Simulation summary

Calculations on the (001) Pt8Ni surface (I4/mmm) (7.7 Å thin film) with r2SCAN+rVV10 yield a net magnetic moment μ of 0.28 Bohr magnetons per atom.

With LDA, we obtain for a Ta atom occupying a Hf lattice site in CaHfIr (P4/nmm) (1 out of 8) a density of states within about 0.4 eV of the Fermi energy of 0.875 states/eV per atom.

Calculations on a La atom occupying a Hf lattice site (12-fold site) in Hf5Te4 (I4/m) (1 out of 15) with SOGGA yield a density of states within about 0.4 eV of the Fermi energy of 0.567 states/eV per atom.

With MACE-MPA-0 (machine-learned potential), we obtain for BaPd4Ge4 (I4/m) (remark: without LO-TO splitting) a highest-frequency Γ mode without LO–TO splitting of 202 1/cm.

With HISS, we obtain for FeZn2 (Cmcm) a theoretical bandgap energy of 0.00 eV.

With PBEsol, we obtain for the (101) surface of VCo4Al5 (P4/mmm) (5.5 Å film) a γ_surf of 2.81 J/m^2.

With PBEsol, we obtain for FeCo2Ni (P3m1) (remark: doubtful) a C13 of 112.7 GPa, a C33 of 414.4 GPa, a C44 of 89.81 GPa, a max. atomic spin moment m_s of 2.234 Bohr magnetons and a polycrystalline Poisson's ratio ν (Hill average) of 0.290.

With rVV10, we obtain for a neutral Mg vacancy in MgScNO (P4/mmm) (vs. pure elements, 32 atoms/cell) (remark: doubtful: it includes the strain energy of another functional's geometry) a formation energy of 5.30 eV.

With r2SCAN, we obtain for CrRu2Zn (P4/mmm) a unit-cell parameter a of 2.915 Å, a cell length c of 6.104 Å, a density ρ of 10.23 g cm⁻³, an average nearest-neighbor distance ⟨d_NN⟩ of 2.541 Å and a minimum interatomic distance of 2.517 Å.

Calculations on the (100) CaCoPdGe2 surface (I-4m2) (8.1 Å thin film) with PBEsol yield a density of states within about 0.2 eV of the Fermi energy of 0.699 states/eV per atom and a max. atomic spin moment m_s of 0.000 Bohr magnetons.

Calculations on the (110) Sc3Te2S2 surface (C2/m) (10.7 Å thin film) with r2SCAN+SOC (remark: doubtful: it includes the strain energy of another functional's geometry) yield a γ_surf of 0.65 J/m^2.

With HSE06, we obtain for Ba2HgAsP (Cmc21) a theoretical bandgap energy of 0.72 eV.

With r2SCAN, we obtain for the (100) surface of SnSi3 (Pmmn) (12.1 Å film, hydrogen-capped) a VBM depth below vacuum of 4.79 eV.

Calculations on Pt7Cu (Fm-3m) with r2SCAN yield a density of states within about 0.4 eV of the Fermi energy of 1.109 states/eV per atom.

Calculations on In3SbTe6 (Pm) with LDA yield an atomic volume of 30.0 Å^3/atom.

Calculations on a neutral Sr vacancy in SrMg2ScAu4 (R-3m) (32-atom cell) with r2SCAN yield an average outward displacement of the defect's nearest neighbors of -0.015 Å and a greatest distance moved by any host atom of 0.056 Å.

Calculations on Co substituting for Ni (site 4 of 4) in TiMoNi4Si9 (Cm) (1 in 12) with r2SCAN yield a unit-cell parameter a of 6.537 Å, a unit cell dimension b of 3.774 Å, a cell length c of 17.04 Å, an average bond length at the dopant site (8 nearest neighbors) of 2.311 Å and a change in average atomic volume of -0.263 %.

With r2SCAN+D4, we obtain for Ga3Al2N2P3 (Cm) a heat of formation of -0.61 eV per atom.

Calculations on a two-dimensional structure of SnZrO3 (R-3) (2-layer) with LDA yield a hole effective mass (harmonic mean over directions) of 0.755 mₑ.

Calculations on a neutral Cr vacancy in Ti4CrN5 (R-3m) (vs. pure elements, 40 atoms/cell) with r2SCAN (remark: doubtful: it includes the strain energy of another functional's geometry) yield a formation energy of 1.13 eV.

Calculations on InGaN2 (Cc) with HSE06 yield a theoretical widest band gap in the vicinity of the Fermi level of 1.608 eV and a theoretical ε(lowest unoccupied) − ε(highest occupied) of 1.608 eV. As measured, In0.5Ga0.5N (alloy, wurtzite, P63mc) has a band gap of 1.75 eV (film, 295 K, optical absorption).

Calculations on the (11-20) surface of In3AlP4 (R-3m) (3.8 Å film) with PBEsol yield a density of states within about 0.2 eV of the Fermi energy of 0.285 states/eV per atom.

With PBEsol, we obtain for a neutral Ir vacancy (site 1 of 3) in Ti6Ir5 (Cmmm) (33-atom host supercell) a density of states within about 0.4 eV of the Fermi energy of 0.843 states/eV per atom.

With MACE-MPA-0 (machine-learned potential), we obtain for ScZrRuCo (P4mm) a heat of formation of -0.50 eV per atom.